WSn2O6 in P42/mnm by PBEsol → optical constant n at 589 nm 1.008, optical constant n at 193 nm 1.724, Im(ñ) at 193 nm 1.020
Ta4BC in P4/mbm by r2SCAN → ΔHf -0.40 eV atom⁻¹
ScPd3B in Pm-3m, using the LaPd3B cell parameters by EV93 → N(E) within ~0.2 eV of EF 0.796 states/eV per atom
CrPt6As in P4/mmm by PBEsol → average volume per atom 14.9 Å³ per atom
Ti3Ag2Al in P4/mmm by HSE06 → ΔHf -0.03 eV atom⁻¹
LaZr2Ge in Cmcm by MACE-MPA-0 (machine-learned potential) → ΔHf -0.50 eV atom⁻¹
cubic Laves phase UAl2 by HSE06 → magnetization M 1.08 μ_B/atom
Co3Ni2Cu2 in C2/m by EAM (force field) → G_VRH 69.19 GPa, isotropic Young's modulus in the Voigt–Reuss–Hill (VRH) scheme 181.5 GPa, ν (Hill average) 0.311, longitudinal wave speed cL in a polycrystal 5.332 km/s, vt (polycrystal) 2.792 km/s, θD^el 414.8 K
C4H8N10O8 in P-1, P = 4.5 GPa by r2SCAN+D3(BJ) → unit-cell parameter a 5.563 Å, unit cell dimension b 6.909 Å, lattice parameter c 7.485 Å, density ρ 2.195 g/cc, average nearest-neighbor distance 1.194 Å, shortest center-to-vertex distance in the O coordination polyhedron 1.221 Å [lab value: C4H8N10O8 (P-1): a = 5.769, b = 7.321, c = 8.406 Å (single crystal, 296 K, single-crystal X-ray diffraction, on the paper's own axes)]
Cd2GeSiN4 in I-42m, +3% equibiaxial strain in (001), other strain components zero by r2SCAN → electron effective mass m* 0.13 m₀
ScGaNb2O8 in P-1, +1.5% biaxial strain in the (010) plane by r2SCAN → average volume per atom 11.3 Å³ per atom
C14H12O8S4 in P-1, +2% (001) biaxial strain by TPSSh → computed band gap Eg 1.70 eV